Simulation summary

Crystal  Symmetry  System  experiment  Theory  Remark  Result
montroydite (HgO)  -  -  band gap = 2.19 eV (powder, photoconductivity)  r2SCAN+D3(BJ)  doubtful  calculated widest gap near the Fermi level 1.559 eV; calculated gap between filled and empty levels 1.559 eV
stannite Cu2ZnGeS4  I-42m  -  band gap = 2.25 eV (stannite, 300 K, direct)  HSE12s  -  calculated widest gap near the Fermi level 1.899 eV; calculated gap between filled and empty levels 1.899 eV
beta-Al2O5Ti  Cmcm, #63  Se-on-O substitution (next to 2 Al and 1 Ti), 1 of 30 replaced  -  RS-DDH  -  calculated widest gap near the Fermi level 4.258 eV; calculated gap between filled and empty levels 4.258 eV
Li2O4S  Cmcm, #63  neutral Li-on-S antisite defect, 42-atom supercell  -  HISS  -  calculated widest gap near the Fermi level 3.237 eV; calculated gap between filled and empty levels 2.980 eV; net spin moment of the cell 5 μB; largest spin moment on one atom 1.312 μB
monoclinic O2Zr  -  Bi-on-Zr substitution, 1 of 16 replaced  undoped O2Zr (P21/c): band gap = 5.5 eV  HSE06  -  calculated widest gap near the Fermi level 2.831 eV; calculated gap between filled and empty levels 1.043 eV; net spin moment of the cell 1 μB; largest spin moment on one atom 0.175 μB
Cd3Ga2GeO8  Cm, #8  -  -  DD-RSH-CAM  -  calculated widest gap near the Fermi level 3.140 eV; calculated gap between filled and empty levels 3.140 eV
CdSe2Te2Zn3  Pmm2, #25  Cl-on-Se substitution (next to 4 Zn), 1 of 8 replaced  -  r2SCAN+SOC  -  calculated widest gap near the Fermi level 0.963 eV; calculated gap between filled and empty levels 0.000 eV
In2N3Sc  P-3m1, #164  Mg-on-Sc substitution, 1 of 4 replaced  -  HSE06  doubtful: the moment doesn't fit the electron count, so bands are partly filled on this k-mesh  calculated widest gap near the Fermi level 2.061 eV; calculated gap between filled and empty levels 0.000 eV; net spin moment of the cell 0.502 μB; largest spin moment on one atom 0.089 μB
O3SiZn ilmenite  -  -  -  DD-RSH-CAM  -  calculated widest gap near the Fermi level 7.874 eV; calculated gap between filled and empty levels 7.874 eV
As4BeMgSi2  I-4, #82  -  -  HSE06  -  calculated widest gap near the Fermi level 1.817 eV; calculated gap between filled and empty levels 1.817 eV
IrN2  P21/c  Y substituting for Ir, 1 in 12  -  HSE06  -  calculated widest gap near the Fermi level 0.551 eV; calculated gap between filled and empty levels 0.551 eV
geikielite (MgO3Ti)  -  Na-on-Ti substitution, 1 of 8 replaced  undoped MgO3Ti (R-3): band gap = 3.7 eV (298 K)  HLE17  -  calculated widest gap near the Fermi level 1.814 eV; calculated gap between filled and empty levels 1.412 eV
Cd2SSe  Pmm2, #25  In-on-Cd substitution (site 5 of 6), 1 of 16 replaced  -  HSE06  -  calculated widest gap near the Fermi level 1.376 eV; calculated gap between filled and empty levels 0.000 eV
Al9Ga15P2S10Se12  Cm, #8  far configuration  -  r2SCAN+D3(BJ)  -  calculated widest gap near the Fermi level 0.572 eV; calculated gap between filled and empty levels 0.000 eV
YBr3  -  neutral Br-on-Y antisite in a sheet, 32-atom cell  -  HSEsol  -  calculated widest gap near the Fermi level 3.098 eV; calculated gap between filled and empty levels 0.673 eV; net spin moment of the cell 2 μB; largest spin moment on one atom 0.715 μB
CoLiO4P  C2/c, #15  neutral P-on-Co antisite defect, 42-atom supercell  undoped CoLiO4P (Pnma): optical gap = 4.6 eV (powder, main absorption edge in diffuse reflectance)  HSE06  doubtful  calculated widest gap near the Fermi level 1.584 eV